First-principles data

hcp Ag (space group P63/mmc), +0.5% uniaxial strain along [0001] by EAM (force field) => atomic volume 17 Å3/atom [lab value: unstrained Ag (P63/mmc): volume 17.81 Å³/atom (diffraction)]
Sr2ZrSnO6 (space group I4/m), -1% biaxial strain in the (110) plane by HSE06 hybrid DFT => computed electronic band gap 6.1 eV
AlB7P8 (space group Imm2) by PBE+D3(BJ) => density ρ 2.245 g/cm³, average nearest-neighbor distance 1.882 Å, unit-cell parameter a 3.274 Å, unit cell dimension b 27.50 Å, unit-cell edge length c 5.760 Å, average P-site bond length (first coordination sphere) 1.885 Å
WReO6 (space group P4/mmm) by PET-OMat-S (machine-learned potential) (remark: without LO-TO splitting) => highest optical phonon frequency at Γ 884 cm⁻¹
SnGe (space group F-43m) by DFT (PBEsol) => VRH shear modulus G 30.38 GPa, Hill Young's modulus E_H 76.39 GPa, elastic tensor component C11 81.71 GPa, elastic tensor component C12 37.80 GPa, elastic tensor component C44 37.76 GPa, Voigt-Reuss-Hill Poisson ratio ν_VRH 0.257
Mg14AgSb (space group P-6m2), +1% uniaxial deformation along [0001] by DFT (PBEsol) => density of electronic states g(E) within roughly 0.4 eV on either side of the Fermi level 0.388 states/eV per atom, strain energy 0.437 meV per atom, uniaxial tensile stress (negative in compression) 0.697 GPa
MgPb (space group Pmma), +2% strain along [010], no Poisson relaxation by DFT (PBE) (remark: doubtful: the cell may not be fully relaxed) => density of electronic states g(E) within roughly 0.2 eV on either side of the Fermi level 0.433 states/eV per atom, average Fermi velocity 11.28 10⁵ m/s, strain energy 3.283 meV per atom, uniaxial tensile stress (negative in compression) 0.831 GPa
TaNb2P3 (space group I4/mmm) by SevenNet-l3i5 (machine-learned potential) (remark: doubtful: it relaxed to a cell whose proportions differ from the given one's by over 8%) => incompressibility 139 GPa
TiMoN2 (space group R-3m) by PET-OMAD-S (machine-learned potential) => wavenumber of the lowest-lying optical phonon at the Brillouin zone centre (negative if imaginary) -72.66 cm⁻¹
FeTeSe (space group Pmn21), (001)-plane biaxial strain: +1% by DFT (PBE) => unit-cell parameter a 3.796 Å, unit cell dimension b 5.072 Å, unit-cell edge length c 6.009 Å, density ρ 7.532 g/cm³, average nearest-neighbor distance 2.455 Å, minimum distance from Se to its nearest neighbors 2.426 Å
Ru2Co (space group Fmmm) by optB86b-vdW => atomic volume 13 Å3/atom
ordered Sn0.5Si0.5O2 (space group F-43m) by DFT (PBE) => atomic volume 23 Å3/atom
potassium tellurite (K2TeO3) (space group P-3), (0001)-plane biaxial strain: -3% by HSE06@PBE => computed electronic band gap 4.7 eV
LiAgS2 (space group Pnnm), +0.75% uniaxial deformation along [001] by DFT (PBEsol) => atomic volume 18 Å3/atom
Ag3Cu3Sn2 (space group Amm2), +1.6% biaxial (001) strain at constant perpendicular cell length by PET-OMat-S (machine-learned potential) => strain energy 5.104 meV per atom, mean in-plane stress σ_∥ (positive = tensile) 2.759 GPa
MnRuCo2Pb2 (space group P-3m1), -0.75% uniaxial strain along [1-100] by PET-OMat-S (machine-learned potential) => strain energy 0.340 meV per atom, uniaxial tensile stress (negative in compression) -0.935 GPa
MnFeNi (space group P3m1) by DFT (PBEsol) => atomic volume 10 Å3/atom
Re4S3Se3Te2 (space group P3m1) by rev-vdW-DF2 => ΔH_f -0.1 eV per atom
NbSiC2 (space group P63mc) by AM05 => ΔH_f 0.2 eV per atom
ordered La4N2Te1.5Se1.5 (space group Pm) by DFT (PBEsol) => ΔH_f -1.8 eV per atom
ZrPtS4 (space group P2/m), +1.6% biaxial (100) strain at constant perpendicular cell length by PBE+D3(BJ) => average nearest-neighbor distance 2.457 Å, minimum distance from Zr to its nearest neighbors 2.559 Å, longest center-to-vertex distance in the Zr coordination polyhedron 2.568 Å
Mg2CdZnS4 (space group Pm) by r2SCAN meta-GGA => atomic volume 23 Å3/atom
alpha-magnesium bismuthide by DFT (PBEsol) => atomic volume 28 Å3/atom
Na3LiNb4O12 (space group C2), -1.5% biaxial strain in the (001) plane by PET-MAD-S 1.6 (machine-learned potential) => strain energy 4.771 meV per atom, mean in-plane stress σ_∥ (positive = tensile) -3.845 GPa
HfSSe (space group P3m1) by r2SCAN+rVV10 => computed electronic band gap 1.0 eV
CdSnSTe (space group Amm2) by MS2 => density of electronic states g(E) within roughly 0.2 eV on either side of the Fermi level 0.182 states/eV per atom, average Fermi velocity 4.799 10⁵ m/s
GaBNP (space group R3m), with the lattice vectors of AlBNP by PBE+D3(BJ) (remark: doubtful) => mean electronic dielectric constant ε_∞ 7.765
NbS2, sheet by DFT (PBEsol) => unit-cell parameter a 3.300 Å, average nearest-neighbor distance 2.460 Å, separation of the outermost nuclei along the surface normal 3.113 Å, minimum distance from Nb to its nearest neighbors 2.460 Å, longest center-to-vertex distance in the Nb coordination polyhedron 2.460 Å
ordered CsPbBr1.5I1.5 (space group Pmm2), with the lattice vectors of Cs2Pb2Cl3I3 by DFT (PBEsol) => computed direct band gap 1.358 eV [lab value: CsPbBr1.5I1.5 (alloy, Pnma): band gap 2.17 eV (film, 295 K, optical absorption)]
lanthanum sesquiselenide (La2Se3) (space group R-3m) by PBE0@PBE => computed direct band gap 3.937 eV [lab value: La2Se3 (I-43d): band gap 2.3 eV]
Pd3Au3Sn2 (space group R-3m) by r2SCAN meta-GGA => density ρ 13.49 g/cm³, average nearest-neighbor distance 2.754 Å, unit-cell parameter a 4.549 Å, unit-cell edge length c 23.64 Å, average Pd-site bond length (first coordination sphere) 2.848 Å
δ′-dititanium nitride (space group I41/amd), (001)-plane biaxial strain: +0.75% by DFT (PBE) => (001) out-of-plane strain -0.458 %